compound  symmetry  case  functional  remark  cell volume per atom [Å³/atom]  measured
Ta2Si  I4/mcm  -3% biaxial strain in the (001) plane  PET-OMAD-S (machine-learned potential)  -  15.4  -
Ba2AsTaO6  Fm-3m, no. 225  -  SevenNet-0+D3(BJ) (machine-learned potential)  -  14.4  -
ordered Zr0.5Ti0.5N  C2/m, no. 12  -  r²SCAN-L  -  11.0  -
Al2CO  I-42d  +2% uniaxial strain along [100]  DFT (PBEsol)  -  11.3  -
Rb2LiIrBr6  P-3m1, no. 164  -2.4% biaxial strain in the (11-20) plane  HSE06 hybrid DFT  -  30.5  -
Cu3SeS  R3, no. 146  -  MACE-MPA-0 (machine-learned potential)  -  16.5  -
Zr2TiNbGe2  P-4m2, no. 115  -  r²SCAN+SOC  -  18.4  -
BaPt2As  I-42d, no. 122  -2% uniaxial strain along [110]  HISS  -  27.5  -
SrIr3B2  P6/mmm, no. 191  -  optB88-vdW  -  14.0  -
In2Ga2AlAs5  Imm2  -  DFT (PBEsol)  -  24.8  -
MgGa2Al2  I4/mmm, no. 139  -  HSE06 hybrid DFT  -  19.0  -
GaAl5P6  C222  -  PET-MAD-S 1.6+D3(BJ) (machine-learned potential)  -  20.2  -
KRbMg2Bi2  P4mm, no. 99  -  SCAN  -  34.8  -
MgCu2GeTe3Se  Cm, no. 8  -  r2SCAN meta-GGA  -  26.9  -
AlSn2GeC3N  Pm, no. 6  -  PET-OMat-S (machine-learned potential)  -  13.9  -
hexagonal MnCoGe  P63/mmc, no. 194  -  DFT-LDA  -  11.4  -
B2AsSb  R3m, no. 160  -  TM  -  15.6  -
Sr4GeSI2  P2/m  -  PBE0  -  35.8  -
ordered Ga0.25Al0.75N  R3m, no. 160  +1% biaxial strain in the (0001) plane  DFT (PBEsol)  -  10.9  -
TaV3Ge2C2  P3m1, no. 156  -  OFR2  -  12.3  -
MgPtIn  I4mm, no. 107  -  SevenNet-l3i5 (machine-learned potential)  -  18.3  -
Sr2MgAlIn2  Cm, no. 8  -  MACE-MPA-0 (machine-learned potential)  -  29.0  -
La2Zn4AlGa3  C222  -  r²SCAN+SOC  -  19.5  -
SiAsS  P-1, no. 2  +2.4% uniaxial strain along [100]  DFT-LDA  doubtful: it relaxed to a cell whose proportions differ from the given one's by over 8%  21.6  -
La2CuAuZn4Ge2  Amm2, no. 38  -  r2SCAN meta-GGA  -  19.5  -
Ti6InBi  P-6m2, no. 187  -  SCAN+rVV10  -  18.0  -
LuScAu2O6  P2/m  -  HISS  -  13.2  -
RbK4CuO2S  P4/mmm  -  r2SCAN meta-GGA  -  27.1  -
tellurium dioxide  C2, no. 5  -  SevenNet-l3i5 (machine-learned potential)  -  16.7  TeO2 (P41212): volume 14.66 Å³/atom (diffraction)
RuIrNiAl3  P3m1, no. 156  -  PET-OMat-S (machine-learned potential)  -  13.1  -
LaZn3Ge  I4mm  -  PET-OMat-S (machine-learned potential)  -  19.8  -
AuAg4In3  P-6m2, no. 187  -  HSEsol  -  19.8  -